DFT results

* Bi2In3S7 (C2/m): HSE06 theoretical E_gap 1.73 eV
* CdEr₂S₄ spinel: G₀W₀@r²SCAN (remark: 4f levels left out) theoretical G₀W₀ quasiparticle band gap 2.75 eV [observed: band gap = 1.8 eV (spinel)]
* tetragonal Ga₈IrZr₂ (P4/mmm, #123), (101) facet: r²SCAN specific surface energy 1.06 J/m2
* zircon-type lutetium orthovanadate: TASK theoretical E_gap 3.80 eV [observed: band gap = 3.76 eV (optical absorption)]
* La2OS2 (P21/c): HSE06 theoretical Eg (direct) 3.42 eV, density 5.26 g/cm³, energy relative to competing phases 0 meV atom⁻¹
* NaYTe4 (P4/nbm): HSE06 theoretical E_gap 0.57 eV
* monoclinic Lu₂O₆W (P2/c, #13): r²SCAN+rVV10 V/N 11.8 Å³ per atom [observed: volume = 11.96 Å³/atom (300 K, diffraction)]
* half-Heusler PdSbSc (F4̄3m, #216), (100) facet: r²SCAN (remark: may be polar) specific surface energy 1.32 J/m2